DFT results

With PBEsol, we obtain for tetragonal SnMg2SiN4 (I-4) (-1.5% biaxial strain parallel to (100)) a calculated smallest direct gap of 2.438 eV.
With PBE+D3(BJ), we obtain for CsSb2Se4 (P-1) (+1% biaxial strain in the (001) plane) a calculated smallest direct gap of 1.163 eV.
Calculations on tetragonal TiZrSr2O6 (P4/mcc) with PBEsol yield an energy relative to the I4/m order of 13.82 meV/atom.
Calculations on cubic HgCd3Te4 (P-43m) (-1% biaxial strain parallel to (001)) with Stillinger-Weber (force field) yield a volume of 33.6 Å³ per atom.
With PBEsol, we obtain for tetragonal strontium aluminum niobate (P4/mmm) (remark: doubtful) a mean electron mass of 0.40 electron masses.
Calculations on cubic SrHfO3 (Pm-3m) with PBE yield a volume of 14.4 Å³ per atom.
With PBE, we obtain for L21 InNi2Mn an energy of formation of -0.10 eV per atom. Experiment gives it a formation enthalpy of -97.99 kJ/mol (298 K, direct reaction calorimetry).
Calculations on SiGe (R-3m) (+2% biaxial strain in the (10-10) plane) with PBE yield a volume of 22.8 Å³ per atom.
With EAM (force field), we obtain for orthorhombic Al2MoTi (Pmmm) (at 3 GPa) a volume of 16.8 Å³ per atom.
Calculations on trigonal Al3BP3Sb (P3m1) with PBEsol yield an energy of formation of -0.08 eV per atom.
With PET-MAD-S 1.6 (machine-learned potential), we obtain for Mg5S3Se2 (R3m) a lowest optical phonon at the zone centre (negative if imaginary) of 40.64 cm⁻¹.
Calculations on tetragonal MoWO6 (P4/n) with revPBE (remark: doubtful: it includes the strain energy of another functional's geometry) yield an energy of formation of -1.91 eV per atom.
With rev-vdW-DF2, we obtain for WMo3S3Te5 (Pm) (-1.6% biaxial strain in the (001) plane) a longest distance from Mo to its first shell of neighbours of 2.740 Å and a strain normal to the (001) plane of 0.857 %.
Calculations on monoclinic Al2InSc3N6 (Cm) (+1.5% biaxial strain parallel to (001)) with LDA yield a hole mass (harmonic mean over directions) of 0.624 m_e.
Calculations on SiO2 (P6222) (at 2.5 GPa) with PBE yield a mean electron mass of 0.52 electron masses. Measurements on SiO2 (amorphous) find an electron mass of 0.5 m_e (film, tunnelling effective mass, thermally grown thin oxide, Fowler-Nordheim tunnelling).
With PBEsol, we obtain for tetragonal FeHgBa2S4 (P4/mmm) (remark: without LO-TO splitting) a top optical phonon of 357 cm⁻¹.
With rev-vdW-DF2, we obtain for trigonal MoZrSe3Te (P3m1) (-0.8% biaxial strain parallel to (0001)) a volume of 23.3 Å³ per atom.
Calculations on tetragonal SnCuO2 (P4mm) (+4.5% strain along the [001] axis, no transverse cell relaxation) with WC yield a density of states within about 0.2 eV of the Fermi level of 0.428 states/eV per atom and a mean Fermi velocity of 3.266 10⁵ m/s.
With PBE, we obtain for Ba3TaTi2O9 (P4/mmm) (remark: doubtful) a density of states within about 0.4 eV of the Fermi level of 0.196 states/eV per atom.
Calculations on trigonal TaSiC2 (P3m1) (P3m1-ordered, unlike-pair fraction 38%) with PBE yield a density of 7.800 g/cm³, a mean distance to the nearest neighbour of 1.972 Å, a lattice constant a of 3.217 Å and a lattice constant c of 22.14 Å.
With PBEsol, we obtain for Si3C2Ge (Pmm2) (+0.8% biaxial strain in the (010) plane) (remark: doubtful: the k-mesh, or the interpolation on it, may be too coarse) a volume of 13.2 Å³ per atom.
Calculations on LaYAl2O6 (I-42m) with PBEsol (remark: without LO-TO splitting) yield a top optical phonon of 757 cm⁻¹.
With PBEsol, we obtain for nickel a bulk modulus of 227 GPa. When Ni (Fm-3m) is measured, the bulk modulus is 177.3 GPa (soft).
With PBEsol, we obtain for rhombohedral FeBiS3 (R3m) (at 2 GPa) a change in volume of -3.844 %.
Calculations on Co2ZrSi2 (I4/mmm) (-2.25% uniaxial strain along [110]) with r2SCAN yield a density of states within about 0.2 eV of the Fermi level of 0.416 states/eV per atom, an energy relative to the unstrained cell of 7.712 meV/atom and a uniaxial stress, positive in tension of -8.352 GPa.
Calculations on hexagonal MnTa4S8 (P63/mmc) (under +3% shear between [1-100] and [11-20]) with PBEsol (remark: not the ground state) yield a net moment of 0.26 μB per atom.
Calculations on monoclinic Al6WZr (C2/m) (+1% biaxial strain parallel to (001)) with PBEsol yield a lattice constant a of 9.490 Å, a lattice constant b of 3.883 Å, a lattice constant c of 7.666 Å, a density of 5.632 g/cm³, a mean distance to the nearest neighbour of 2.705 Å and a shortest distance from W to its first shell of neighbours of 2.681 Å.
Calculations on monoclinic SnHfSi2O8 (Pm) (+3% biaxial strain parallel to (001)) with PBE yield a calculated smallest direct gap of 2.359 eV.
With LDA, we obtain for BiSb3S6 (R3m) a shear modulus (Hill average) of 31.44 GPa, a Young's modulus (Hill average) of 77.59 GPa, an elastic constant C11 of 112.8 GPa, an elastic constant C12 of 32.62 GPa, an elastic constant C13 of 29.30 GPa and an elastic constant C33 of 55.55 GPa.
Calculations on a sheet of ReMoS2Se2 (+1.5% biaxial strain in its plane) with rev-vdW-DF2 yield a calculated band gap of 0.00 eV.
Calculations on rhombohedral Na2SbNO6 (R32) with PET-OMat-S+D3(BJ) (machine-learned potential) yield a shear modulus (Hill average) of 10.07 GPa, a Young's modulus (Hill average) of 26.63 GPa, an elastic constant C11 of 52.19 GPa, an elastic constant C12 of 18.60 GPa, an elastic constant C13 of 13.41 GPa and an elastic constant C33 of 35.23 GPa.
With PBE, we obtain for trigonal Mn6O (P-31m) a density of states within about 0.2 eV of the Fermi level of 1.128 states/eV per atom.